Calculated properties

PBEsol on HSE06 bands + spin-orbit coupling predicts that rhombohedral AlBNAs in R3m (ε_[0001] = -2%, uniaxial) (remark: doubtful) has a direction-averaged hole drift mobility at 300 K of 273.6 cm2/V·s, a μp (∥ stress, 300 K) of 37.63 cm2/V·s and a mean hole mobility transverse to the applied stress at 300 K of 391.6 cm2/V·s.

Measurements on Al0.5Ga0.5N (alloy, wurtzite, P63mc) find a hole mobility of 2.7 cm²/(V s) (film, 2.2e+17 carriers per cm³, p-type, Mg-doped, on AlN/sapphire template). PBEsol on HSE06 bands + spin-orbit coupling gives CuAu-ordered GaAlN₂ (under biaxial strain of +2.4% in the (001) plane) a direction-averaged hole drift mobility at 300 K of 34.62 cm2/V·s, an average hole mobility in the strained plane at 300 K of 33.35 cm2/V·s and a μh (300 K, perpendicular to the strained plane) of 37.16 cm2/V·s.

PBEsol on HSE06 bands + spin-orbit coupling predicts that rhombohedral TiSiC₂ in R3m (under biaxial strain of -0.75% in the (0001) plane) has a direction-averaged hole drift mobility at 300 K of 39.73 cm2/V·s, an average hole mobility in the strained plane at 300 K of 26.41 cm2/V·s and a μh (300 K, perpendicular to the strained plane) of 66.38 cm2/V·s.

PBEsol on HSE06 bands + spin-orbit coupling predicts that tetragonal perovskite PbTiO₃ (under biaxial strain of +1.6% in the (001) plane) has a direction-averaged hole drift mobility at 300 K of 83.95 cm2/V·s, an average hole mobility in the strained plane at 300 K of 104.1 cm2/V·s and a μh (300 K, perpendicular to the strained plane) of 43.73 cm2/V·s.

When unstrained BP (sphalerite, F-43m) is measured, the hole mobility is 70 cm²/(V s) (300 K, low-temperature form). PBEsol on HSE06 bands + spin-orbit coupling predicts that wurtzite BP in P63mc (-3.6% biaxial strain in the (11-20) plane) has a direction-averaged hole drift mobility at 300 K of 4019 cm2/V·s and an average hole mobility in the strained plane at 300 K of 4312 cm2/V·s.

PBEsol on HSE06 bands + spin-orbit coupling predicts that TlYS2 in R-3m has a direction-averaged hole drift mobility at 300 K of 99.67 cm2/V·s, a basal-plane hole mobility at 300 K of 77.43 cm2/V·s and a hole mobility μh along [001] at 300 K of 144.2 cm2/V·s.

PBEsol on HSE06 bands + spin-orbit coupling predicts that hexagonal BAs in P6̄m2 has a direction-averaged hole drift mobility at 300 K of 527.1 cm2/V·s, a basal-plane hole mobility at 300 K of 742.4 cm2/V·s and a hole mobility μh along [001] at 300 K of 96.44 cm2/V·s.

PBEsol on HSE06 bands + spin-orbit coupling gives ScAlN2 in P-4m2 a direction-averaged hole drift mobility at 300 K of 51.41 cm2/V·s, a basal-plane hole mobility at 300 K of 29.79 cm2/V·s and a hole mobility μh along [001] at 300 K of 94.63 cm2/V·s.

Experimentally, InP (F-43m) has a hole mobility of 150 cm²/(V s) (295 K). Experimentally, InP (phase not stated) has a hole mobility of 150 cm²/(V s) (300 K, pure material). PBEsol on HSE06 bands + spin-orbit coupling gives wurtzite InP in P6₃mc a direction-averaged hole drift mobility at 300 K of 138.1 cm2/V·s and a hole mobility μh along [001] at 300 K of 101.2 cm2/V·s.